Calculations on Ca3PCl3 [Pm-3m] with r²SCAN yield a computed smallest direct gap of 2.175 eV.
Calculations on Lu2S2Te [Immm] (on the lattice of Sc2S2Te) with HSE06 yield a computed smallest direct gap of 2.431 eV.
With r2SCAN+D3(BJ), we obtain for ZrTiSnS6 [P3m1] (+2% uniaxial strain along [11-20], other dimensions held) (remark: without LO-TO splitting) a highest zone-center phonon frequency of 368 cm⁻¹.
With HSE06, we obtain for AlGa [P-6m2] (remark: doubtful) a mean Fermi velocity of 17.32 10⁵ m/s.
Calculations on Ba3Lu4O9 [R32] (-1% (0001) biaxial strain) with mBEEF yield a computed smallest direct gap of 4.052 eV. In the lab, unstrained Ba3Lu4O9 (R3) shows a band gap of 5.64 eV (powder, diffuse reflectance).
Calculations on Ca2Ag3 [Immm] (on the lattice of Ca2Pd3) with BEEF-vdW yield a density of states within about 0.2 eV of the Fermi level of 0.536 states/eV per atom.
Calculations on Li2In [I4/mmm] with OFR2 yield a computed band gap of 0.0 eV.
Calculations on SrZrAs2O8 [C2/m] with r²SCAN (remark: doubtful: two programs disagree under PBEsol) yield a mean distance from As to its 4 nearest neighbours of 1.686 Å.
With HSE06, we obtain for SrSnP2O8 [C2/m] a computed smallest direct gap of 5.967 eV.
Calculations on Ba3PbSn2O9 [P-3m1] with SevenNet-0 (machine-learned potential) yield a bulk modulus of 121 GPa.
With PBEsol, we obtain for VNi5 [Cmmm] a lowest optical phonon at the zone centre (negative if imaginary) of 182.8 cm⁻¹.
Calculations on La2HfZrO7 [Cm] with PBEsol yield a lowest optical phonon at the zone centre (negative if imaginary) of 78.68 cm⁻¹, a mean electronic relative permittivity of 3.824 and a long-wavelength refractive index (mean over directions) of 1.956.
With PBEsol, we obtain for CsNaZn2P2 [P-3m1] (remark: doubtful) a mean electronic relative permittivity of 9.142, a mean lattice thermal conductivity at 300 K of 2.869 W/(m K), a lattice thermal conductivity across the c axis at 300 K of 3.918 W/(m K), a lattice thermal conductivity along the c axis at 300 K of 0.770 W/(m K), a mean lattice thermal conductivity at 300 K with a single isotope of each element of 2.933 W/(m K) and a long-wavelength refractive index (mean over directions) of 3.023.
Calculations on ordered Hf0.5Ti1.5Zn [P4mm] with PBEsol (remark: without LO-TO splitting) yield a highest zone-center phonon frequency of 283 cm⁻¹.
With r²SCAN, we obtain for ScZrNi2 [Cmmm] a lattice constant a of 6.357 Å, a lattice constant b of 6.395 Å, a lattice constant c of 3.142 Å, a density of 6.591 g/cm³, a mean distance to the nearest neighbour of 2.748 Å and a mean distance from Zr to its 14 nearest neighbours of 2.930 Å.
With PET-OMAD-S (machine-learned potential), we obtain for tantalum diarsenide [P4/nmm] a lowest optical phonon at the zone centre (negative if imaginary) of 92.81 cm⁻¹.
Calculations on Ga2Al3O8 [C2/m] (+1% biaxial strain in the (010) plane) with PBEsol yield a lowest optical phonon at the zone centre (negative if imaginary) of 155.9 cm⁻¹.
With r2SCAN+rVV10, we obtain for H2Pb2SOI2 [Cm] a volume of 25 Å³ per atom.
Calculations on TlNbO4 [P2/c] with PBEsol (remark: doubtful) yield a hole mass (harmonic mean over directions) of 1.285 m_e.
Calculations on TiVAl6 [P4/mmm] with r2SCAN-L yield a volume of 15 Å³ per atom.
Calculations on K2NaPO4 [I-4] (in the K2NaSbO4 lattice) with PBEsol yield a mean distance to the nearest neighbour of 2.027 Å and a mean distance from the P site to its 4 nearest neighbours of 1.572 Å.
With PBEsol+DMFT, we obtain for MgScTiCSn [Pmmm] a largest lasting moment of a d shell in the paramagnet of 0.340 μB, a largest instantaneous moment of a d shell of 1.628 μB and a mass enhancement of the quasiparticles of 1.298.
With HSE06, we obtain for PtCoSi [F-43m] an elastic constant C44 of 65.27 GPa, a Poisson's ratio (Hill average) of 0.327, a longitudinal speed of sound in a polycrystal of 5.417 km/s, a transverse speed of sound in a polycrystal of 2.745 km/s and an elastic Debye temperature of 385.2 K.
Calculations on MgZn3O2S2 [Pmm2] with HISS yield a mean electron effective mass of 0.36 electron masses.
With PBEsol, we obtain for ordered SrBr1.5Cl0.5 [P-4m2] a volume of 31 Å³ per atom.
Calculations on hafnium disulphide [R-3m] with r2SCAN+D3(BJ) (remark: without LO-TO splitting) yield a highest zone-center phonon frequency of 338 cm⁻¹. When HfS2 (1T, P-3m1) is measured, the highest zone-centre phonon is 337.4 cm⁻¹ (single crystal, 300 K, Raman scattering).
Calculations on In3SbSe2 [I4/mmm] with r²SCAN yield a formation energy of -0.4 eV per atom.
With r²SCAN, we obtain for WPt [P4/nmm] a resistivity from phonons at 300 K (in the basal plane) of 9.789 μΩ cm, a resistivity from phonons at 300 K (along c) of 34.20 μΩ cm, an electron-phonon coupling constant λ of 0.451 and an electrons' mean free path at 300 K of 9.220 nm.
Calculations on Hf3NbCN3 [Amm2] with HISS+SOC yield a density of states within about 0.2 eV of the Fermi level of 0.221 states/eV per atom.
With HISS+SOC, we obtain for TiAl2Si [I4/mmm] a computed band gap of 0.0 eV.
Calculations on zinc(II) sulfide [P63mc] ((0001) biaxial strain, ε∥ = +3%, ε⊥ = 0) with r²SCAN yield a mean distance to the nearest neighbour of 2.362 Å, a shortest distance from Zn to its first shell of neighbours of 2.361 Å and a longest distance from Zn to its first shell of neighbours of 2.389 Å.
Calculations on θ-manganese mononitride (-3% [110] uniaxial strain) with MACE-MPA-0 (machine-learned potential) (remark: doubtful) yield a highest zone-centre vibration of the computed cell of 371.9 cm⁻¹, an energy relative to the unstrained cell of 4.196 meV/atom and a uniaxial stress, positive in tension of -5.207 GPa.